## Yb₂MgF₆ [I4/mmm], no spin
DFT (r2SCAN) results
mass per unit volume: 7.21 g/cm^3
crystal binding energy relative to isolated atoms: 5.06 eV per atom

## CsCl-type YbPd
r²SCAN+rVV10 results
formation enthalpy: -0.83 eV per atom
measured: formation enthalpy -132 kJ/mol (Knudsen effusion mass loss and mass spectrometry)